First-principles data

GGA-PBEsol gives Ag₂Cu₃Ge [No. 166] a volume of 13.8 Å^3/atom.
As measured, ZnCN2 (I-42d) has a volume of 13.16 Å³/atom (293 K, diffraction). GGA-PBEsol gives ZnCN₂ [No. 122] a volume of 13.0 Å^3/atom.
SevenNet-0 (machine-learned potential) predicts that Ta3Co3Rh2 [Amm2] has a volume of 14.1 Å^3/atom.
r²SCAN+rVV10 predicts that TiCu₂Al₂ [No. 139] has a volume of 13.9 Å^3/atom.